DFT results

| Crystal | Space group | Case | Functional | Computed band gap [eV] | experiment |
|---|---|---|---|---|---|
| Al2 Ga3 In1 P6 | Pm, #6 | - | HSE06@PBE | 2.22 | - |
| Fe1 Pt1 | P4/mmm, #123 | cell parameters taken from MnFe | PBEsol | 0.00 | - |
| β-tungsten diphosphide | - | biaxial ε∥ = +1.2%, (001) plane | PBE | 0.00 | unstrained WP2 (Cmc21): band gap = 0 eV (a metal, no gap) |
| Ba1 Hf2 O6 Pb1 | P4/mmm, #123 | [110], [001] shear strain component = +4.5% | LDA | 3.26 | - |
| Cd1 Cu1 O4 Sn2 | P4mm, #99 | P = 1 GPa | r²SCAN | 0.00 | - |
| Ca1 O6 Pb1 Ti2 | R3m, #160 | biaxial ε∥ = -2%, (0001) plane | PBEsol | 2.27 | - |
| Al1 C2 N1 | P2221, #17 | - | rSCAN | 0.90 | - |
| dicesium trisulfide | Cmc21, #36 | biaxial ε∥ = +2%, (010) plane | r2SCAN+rVV10 | 1.61 | - |